Calculated properties

DFT-PBE predicts that AlIn2GaO6 (P-6m2) (remark: without LO-TO splitting) has a highest phonon wavenumber at q = 0 (without LO–TO splitting) of 693 cm⁻¹.

MACE-MPA-0 (machine-learned potential) predicts that AgCuSn2 (Pnnm) (remark: without LO-TO splitting) has a highest phonon wavenumber at q = 0 (without LO–TO splitting) of 181 cm⁻¹.

PBE+D3(BJ) gives 2H-Ag (remark: without LO-TO splitting) a highest phonon wavenumber at q = 0 (without LO–TO splitting) of 185 cm⁻¹.

MACE-MPA-0 (machine-learned potential) predicts that calcium zirconium hafnium oxide (Ca2ZrHfO6) (P4mm, #99) (remark: without LO-TO splitting) has a highest phonon wavenumber at q = 0 (without LO–TO splitting) of 782 cm⁻¹.

PET-MAD-S 1.6 (machine-learned potential) gives In2CS (R3m, #160) (remark: without LO-TO splitting) a highest phonon wavenumber at q = 0 (without LO–TO splitting) of 546 cm⁻¹.

GFN1-xTB (tight binding) gives platinum cobalt nickel silicide (PtCo2NiSi8) (C2/m, #12) (remark: without LO-TO splitting) a highest phonon wavenumber at q = 0 (without LO–TO splitting) of 377 cm⁻¹.

DFT-r2SCAN predicts that thorium gallium carbide (ThGa2C) (R-3m, #166) (remark: without LO-TO splitting) has a highest phonon wavenumber at q = 0 (without LO–TO splitting) of 974 cm⁻¹.

PET-MAD-S 1.6 (machine-learned potential) gives Ga4PAs2Sb (Pm, #6) (on the lattice of In4PAs2Sb) (remark: without LO-TO splitting) a highest phonon wavenumber at q = 0 (without LO–TO splitting) of 261 cm⁻¹.

PET-OMat-S (machine-learned potential) predicts that FeMn2CSi (P4/mmm, #123) (remark: without LO-TO splitting) has a highest phonon wavenumber at q = 0 (without LO–TO splitting) of 711 cm⁻¹.

DFT-PBEsol predicts that SnSi3 (R3m) (remark: without LO-TO splitting) has a highest phonon wavenumber at q = 0 (without LO–TO splitting) of 464 cm⁻¹.

MACE-MPA-0 (machine-learned potential) predicts that intermetallic FeCo7 (Pmm2, #25) (remark: without LO-TO splitting) has a highest phonon wavenumber at q = 0 (without LO–TO splitting) of 229 cm⁻¹.

r²SCAN+rVV10 predicts that a sheet of MoTe2 (remark: without LO-TO splitting) has a highest phonon wavenumber at q = 0 (without LO–TO splitting) of 294 cm⁻¹.

As measured, SiC (3-layer polytype, F-43m) has a highest zone-centre phonon of 795 cm⁻¹ (Raman). DFT-PBEsol predicts that 10H-SiC (P3m1) (remark: without LO-TO splitting) has a highest phonon wavenumber at q = 0 (without LO–TO splitting) of 940 cm⁻¹.

As measured, GdScO3 (Pnma) has a highest zone-centre phonon of 669 cm⁻¹ (single crystal, polarized Raman scattering at room temperature). SevenNet-0 (machine-learned potential) predicts that gadolinium scandium oxide (GdScO3) (P3m1, #156) (remark: without LO-TO splitting) has a highest phonon wavenumber at q = 0 (without LO–TO splitting) of 559 cm⁻¹.

DFT-PBE gives a two-dimensional (2D) nanosheet of lead zinc telluride (PbZnTe2) (+1% biaxial strain in its plane) (remark: without LO-TO splitting) a highest phonon wavenumber at q = 0 (without LO–TO splitting) of 190 cm⁻¹.

DFT-PBEsol predicts that lithium nitride (Li3N) (P6/mmm, #191) (-1% uniaxial strain along [0001]) (remark: without LO-TO splitting) has a highest phonon wavenumber at q = 0 (without LO–TO splitting) of 722 cm⁻¹.

PET-MAD-S 1.6 (machine-learned potential) predicts that tantalum carbide (TaC) (P-6m2, #187) (on the lattice of TaN) (remark: without LO-TO splitting) has a highest phonon wavenumber at q = 0 (without LO–TO splitting) of 533 cm⁻¹.

Experimentally, unstrained Si (4-layer polytype, P63/mmc) has a highest zone-centre phonon of 516 cm⁻¹ (powder, Raman at room temperature). DFT-PBEsol predicts that hexagonal diamond Si (P63/mmc) (+1.2% biaxial strain in the (0001) plane) (remark: without LO-TO splitting) has a highest phonon wavenumber at q = 0 (without LO–TO splitting) of 497 cm⁻¹.

As measured, BAs (zinc blende, F-43m) has a highest zone-centre phonon of 698 cm⁻¹ (single crystal, 294 K, Raman spectroscopy). GFN1-xTB (tight binding) gives BAs (P63/mmc, #194) (remark: without LO-TO splitting) a highest phonon wavenumber at q = 0 (without LO–TO splitting) of 851 cm⁻¹.

SevenNet-l3i5 (machine-learned potential) predicts that Hg2SeS (P-4m2, #115) (-1.2% biaxial strain in the (100) plane) (remark: without LO-TO splitting) has a highest phonon wavenumber at q = 0 (without LO–TO splitting) of 216 cm⁻¹.

DFT-PBE gives purple plague (Al2Au) (Fm-3m, #225) (remark: without LO-TO splitting) a highest phonon wavenumber at q = 0 (without LO–TO splitting) of 252 cm⁻¹.

GFN1-xTB (tight binding) predicts that Ge3Si5 (Amm2, #38) (-1% biaxial strain in the (100) plane) (remark: without LO-TO splitting) has a highest phonon wavenumber at q = 0 (without LO–TO splitting) of 452 cm⁻¹.

PET-MAD-S 1.6 (machine-learned potential) gives InGaAl2Sb4 (P-4m2) (remark: without LO-TO splitting) a highest phonon wavenumber at q = 0 (without LO–TO splitting) of 322 cm⁻¹.

PET-OMat-S (machine-learned potential) gives platinum indium antimonide (Pt2InSb) (P21/m, #11) (remark: without LO-TO splitting) a highest phonon wavenumber at q = 0 (without LO–TO splitting) of 164 cm⁻¹.